Simulation summary

crystal, symmetry, theory, calculated band gap [eV], measured
Hg₃Te₂Br₂, R32, HSE06, 2.67, "Hg3Te2Br2 (cubic, I213): band gap = 2.7 eV"
Li3Bi, P3m1, HSE06, 0.56, Li3Bi (Fm-3m): band gap = 0.7 eV (thermal gap)
Na₂BeGeO₄, Pc, HSE06, 5.75, -
Zr3TaNi2, Fmm2, PBE, 0.00, -
NaBiTe₂, R3̄m, HSE06 with spin-orbit coupling, 0.74, -
Ru2TiSi, Fm-3m, HSE06, 0.73, band gap = 0.24 eV (polycrystal)
Lu₂MnCrO₇, C2, r2SCAN+U, 0.61, -
LuMg₂TaN₄, C2, G0W0 with spin-orbit coupling, 1.50, -
BaSr₂Cl₆, Immm, HSE06, 6.70, -
Ga4(BO3)3F3, P2, HSE06, 6.10, -
Tl₃ScF₆, Cc, HSE06, 4.70, -
(C4H14N2)(ClO4)2, C2/m, r2SCAN+D4, 6.63, -
MgSe, P42/mnm, HSE06, 3.64, "MgSe (zincblende, F-43m): band gap = 4.0 eV"
KNaMg2F6, Fm-3m, HSE06, 8.69, -
Na₂SrTa₂O₇, I4/mmm, HSE06, 3.74, -
CsBaP₇, P2₁/m, HSE06, 2.27, -
LiCeBi₂, P4/nmm, r2SCAN, 0.00, -
BeGa₂SnAs₄, I4̄, HSE06, 1.28, -
KPaOF₄, C2/m, HSE06, 5.41, -
low-temperature covellite (CuS), -, PBE, 0.00, -
Zr5CuSn3, P63/mcm, r2SCAN, 0.00, -
AlOF, Pmmn, rev-vdW-DF2, 5.53, -
VCr2B2, P42/mnm, r2SCAN, 0.00, -
FeCH₃PO₃·H₂O, Pc, r2SCAN+rVV10, 1.20, -
HfAl₄C₄, P3̄m1, HSE06, 0.45, -
LiTaOF₄, C2/m, HSE06, 6.15, -
IrSbTe, Pca2₁, PBE, 0.55, -
Cs₅AuSe₂, Cm, HSE06, 2.28, -
Eu₃SbN, Pm3̄m, r2SCAN, 0.00, -
NaLiSO4, I-4, DD-r2SCANH, 10.67, -
EuHfO₃, R3̄c, HSE06, 2.30, -
half-Heusler ZrNiBi, -, PBE, 0.00, -